DFT (r2SCAN) run on AgCs2GaF6 (P-3m1, No. 164) finished: static dielectric constant ε_0 = 5.9
DFT (LDA) run on tetradymite-type Bi2Se2Te, (0001) plane strained biaxially by -1.5% (remark: without LO-TO splitting) finished: highest phonon wavenumber at q = 0 (without LO–TO splitting) = 173 1/cm [measured: unstrained Bi2Se2Te (rhombohedral tetradymite-type, R-3m): highest zone-centre phonon 159 cm⁻¹ (300 K, polarised micro-Raman)]
r²SCAN+SOC run on Sc2AlSi2 (Immm, No. 71) finished: average DOS within approximately ±0.2 eV of the Fermi level = 0.471 states/eV per atom
DFT (LDA) run on Sc3Pd2Mg3Si (P-62m, No. 189) (remark: doubtful) finished: average DOS within approximately ±0.2 eV of the Fermi level = 0.654 states/eV per atom
SevenNet-l3i5+D3(BJ) (machine-learned potential) run on Cs3TeO4F (P-43m, No. 215), (111) plane strained biaxially by +1.5% finished: cell volume per atom = 27.0 Å^3/atom
HLE17 run on YIn2BiSeS3 (Pm, No. 6) (remark: doubtful: the cells may differ in a second way, such as a distortion that only some of them made, so their differences needn't come from the stated change) finished: calculated smallest direct gap = 1.638 eV
hybrid DFT (HSE06) run on NiCuP2 (P-3m1) finished: calculated band gap E_g = 0.00 eV
DFT-PBEsol run on BaAgGa3 (I4mm, No. 107), (001) plane strained biaxially by +1.6% finished: cell volume per atom = 22.6 Å^3/atom